Q: What does mBJ give for argutite (germanium oxide) (under +6.75% shear between [100] and [001])?
A: The theoretical band gap is 3.07 eV.
When unstrained GeO2 (rutile, P42/mnm) is measured, the band gap is 4.68 eV.

Q: What does PBE+U give for Cd3ZnCrO6 (Cc, #9)?
A: The volume is 13.0 Å³/atom.

Task: estimate the LDA result for WVS4 (Cmmm, #65).
Answer: density of states at the Fermi level 0.907 states/eV per atom and largest spin moment on one atom 0.000 μB

Q: What does GGA-PBEsol give for Hf2ZrTiN4 (Cmmm, #65)?
A: The density of states within about 0.2 eV of the Fermi level is 0.352 states/eV per atom.

Task: estimate the GGA-PBEsol result for Li2VNbSe6 (P4/m, #83).
Answer: formation energy -0.64 eV/atom

Q: What does GFN1-xTB (tight binding) give for Ti3CN2 (P-3m1, #164) (ε_biax = -0.8% in the (0001) plane)?
A: The energy relative to the unstrained cell is 1.322 meV/atom and the mean in-plane stress, positive in tension is -3.563 GPa.

Task: estimate the r²SCAN result for YScAlN3 (Imm2).
Answer: theoretical smallest direct gap 1.480 eV

Q: What does GGA-PBEsol give for perovskite RbMnF3 (Pm-3m) (+1% biaxial strain in the (001) plane)?
A: The electron effective mass is 0.47 m_e.

Task: estimate the LDA result for In2S3 (R-3m) (on the lattice of Sb2S3).
Answer: bulk modulus 22 GPa
When unstrained In2S3 (I41/amd) is measured, the bulk modulus is 57 GPa (powder, 300 K, synchrotron X-ray diffraction in a diamond anvil cell).

Q: What does GFN1-xTB (tight binding) give for AlB4N4P (R3m, #160) (ε_biax = +1.5% in the (0001) plane)?
A: The theoretical smallest direct gap is 0.240 eV.

Task: estimate the LDA result for AgInAsCl (P3m1, #156) (ε_biax = +2% in the (0001) plane).
Answer: theoretical band gap 0.18 eV

Task: estimate the GGA-PBEsol result for Hf2ZrNbN4 (P3m1, #156) (at 5 GPa).
Answer: density of states within about 0.2 eV of the Fermi level 0.471 states/eV per atom

Task: estimate the GGA-PBEsol result for ZrTaNb4N6 (C2/m, #12) (ε_biax = +2% in the (100) plane).
Answer: density of states within about 0.4 eV of the Fermi level 0.332 states/eV per atom, energy relative to the unstrained cell 12.10 meV/atom and mean in-plane stress, positive in tension 9.017 GPa

Q: What does GGA-PBEsol give for RuIrSi4 (R-3m, #166)?
A: The formation energy is -0.44 eV/atom.

Task: estimate the GGA-PBE result for Li2PbNb2O7 (I4/mmm, #139).
Answer: lowest optical phonon at the zone centre (negative if imaginary) -144.9 cm⁻¹

Task: estimate the GGA-PBEsol result for Sn2C3Si3 (Cm, #8) (uniaxially strained by +1.5% along [001]).
Answer: volume 15.2 Å³/atom

Q: What does GGA-PBE give for PbSi5N8 (R-3m, #166) (+1.5% (0001) biaxial strain, out-of-plane dimension fixed)?
A: The theoretical band gap is 0.96 eV.

Task: estimate the optB88-vdW result for NaNbN2 (R-3m, #166) (uniaxially strained by +1% along [1-100]).
Answer: volume 12.2 Å³/atom

Q: What does r²SCAN give for FeReO5 (P4/n, #85)?
A: The magnetic moment is 0.00 μB/atom.

Q: What does PBE+D3(BJ) give for WSTe (R3m, #160) (under +1.5% shear between [0001] and [1-100])?
A: The mean distance to the nearest neighbour is 2.521 Å, the shortest distance from Te to its first shell of neighbours is 2.719 Å and the longest distance from Te to its first shell of neighbours is 2.722 Å.

Q: What does GGA-PBE give for a sheet of Zr4SSe7 (+3% biaxial strain in its plane)?
A: The ionization potential is 5.91 eV.

Q: What does LDA give for AgAsSe2 (P4/mmm, #123) (remark: doubtful)?
A: The mean Fermi velocity is 5.544 10⁵ m/s.

Q: What does GGA-PBEsol give for a two-dimensional crystal of ZrPtSe4?
A: The mean distance to the nearest neighbour is 2.562 Å, the height between the outermost atoms is 3.233 Å, the lattice constant a is 3.719 Å, the lattice constant b is 6.043 Å and the mean distance from the Pt site to its 6 nearest neighbours is 2.538 Å.

Task: estimate the PBE+D3(BJ) result for ordered AlSe0.5S0.5 (P-6m2, #187).
Answer: hole mass (harmonic mean over directions) 0.513 m_e, shear modulus (Hill average) 19.74 GPa, Young's modulus (Hill average) 49.30 GPa, elastic constant C11 102.0 GPa and elastic constant C12 27.08 GPa

Q: What does PET-OMat-S (machine-learned potential) give for 10H-zinc(II) sulfide (ε_biax = +3% in the (10-10) plane)?
A: The volume is 21.0 Å³/atom.
In the lab, unstrained ZnS (10-layer polytype, P63mc) shows a volume of 19.76 Å³/atom (diffraction).

Task: estimate the GGA-PBE result for Mg2SiGeO6 (R3, #146).
Answer: formation energy -2.39 eV/atom

Task: estimate the GW (G₀W₀@LDA) result for AlBN2 (P-6m2).
Answer: theoretical band gap 3.90 eV

Task: estimate the GFN1-xTB (tight binding) result for wurtzite indium(III) nitride (P63mc, #186).
Answer: shear modulus (Hill average) 28.53 GPa, Young's modulus (Hill average) 76.16 GPa, elastic constant C11 118.7 GPa, elastic constant C12 57.05 GPa, elastic constant C13 52.34 GPa and elastic constant C33 131.1 GPa
In the lab, it shows a C12 of 104 GPa (wurtzite, 300 K). In the lab, InN (P63mc) shows a C11 of 225 GPa (film, grazing-incidence inelastic x-ray scattering), a C13 of 108 GPa (film, grazing-incidence inelastic x-ray scattering) and a C33 of 265 GPa (film, grazing-incidence inelastic x-ray scattering).

Q: What does MACE-MPA-0 (machine-learned potential) give for Mg4SnSiO8 (P2/m, #10)?
A: The formation energy is -2.56 eV/atom.

Q: What does PET-OMat-S (machine-learned potential) give for β-beryllia (ε_biax = +1% in the (001) plane)?
A: The volume is 7.4 Å³/atom.
As measured, unstrained BeO (P42/mnm) has a volume of 6.97 Å³/atom (diffraction).

Q: What does r²SCAN+rVV10 give for graphite (C) (P63/mmc) (remark: without LO-TO splitting)?
A: The highest zone-center phonon is 1604 cm-1.
In the lab, it shows a highest zone-centre phonon of 1587 cm⁻¹ (graphite, single crystal, E1u mode, infrared-active).

Task: estimate the r²SCAN+rVV10 result for demicheleite-(I) (BiSI) (Pnma) (-3% uniaxial strain along [100]).
Answer: volume 30.5 Å³/atom
When unstrained BiSI (Pnma) is measured, the volume is 29.62 Å³/atom (diffraction).